Compound, Space group, System, expt., Functional, Remark, Result
Al4ZnGa, P4/mmm, -, -, r2SCAN, doubtful, DOS near E_F (about ±0.2 eV) 0.346 states/eV per atom
Mo3Pt2Cu3, P-4m2, -, -, PET-OMat-S (machine-learned potential), -, elastic stiffness coefficient c44 100.0 GPa; Hill-averaged Poisson ratio 0.351; aggregate compressional wave velocity V_P 4.848 km s⁻¹; transverse wave speed c_T in a polycrystalline solid 2.321 km s⁻¹; Debye temperature from elastic wave velocities 319.9 K
Hf2MoFe, Fm-3m, -, -, LDA, -, DOS near E_F (about ±0.2 eV) 1.115 states/eV per atom
Be4Se3O, P-43m, -1% uniaxial strain along [110], -, GFN1-xTB (tight binding), -, strain-induced change in total energy 0.797 meV/atom; uniaxial stress σ (positive in tension) -1.763 GPa
Cd7S3Te4, Imm2, -, -, BLYP, doubtful: the gap is so narrow that the bands may be inverted, m_h* (harmonic average over directions) 0.147 m0
B3AlP3As, Amm2, -, -, r2SCAN, -, mean atomic volume 14 Å³ per atom
CaMg5Se6, Cm, -, -, r2SCAN, -, "relative permittivity ε_r (electronic contribution, averaged over directions) 4.167; polarization-averaged long-wavelength refractive index 2.041"
SiO2, C2, ε_biax = -2.4% in the (010) plane, unstrained SiO2 (P3121): volume 12.56 Å³/atom (diffraction), SevenNet-0+D3(BJ) (machine-learned potential), -, mean atomic volume 14 Å³ per atom